At the GGA-PBE level, NaAuO (Cmme) shows a volume of 20 A^3/atom.

At the GGA-PBEsol level, Au2PdIn3Sn6 (Cm) shows a volume of 25 A^3/atom.

According to GGA-PBE, YHf2Nb (Pmm2) has a volume of 23 A^3/atom.

At the GGA-PBEsol level, InScN2 (P3m1) (-1% uniaxial strain along [1-100]) shows a volume of 15 A^3/atom.

At the rigid-ion Morse (force field) level, SrAl2ZrO6 (Imm2) shows a volume of 11 A^3/atom.

At the GGA-PBEsol level, gamma-YPS ((001) in-plane biaxial strain of -2.25%) shows a volume of 13 A^3/atom. When unstrained Y2Si2O7 (C2/m) is measured, the volume is 12.91 Å³/atom (100 K, diffraction).

According to Stillinger-Weber (force field), ordered CdS0.5Te0.5 (P3m1) ((0001) in-plane biaxial strain of +3%) has a volume of 30 A^3/atom.

At the GGA-PBE level, LaTiAl2O6 (R32) (at 8 GPa) shows a volume of 10 A^3/atom.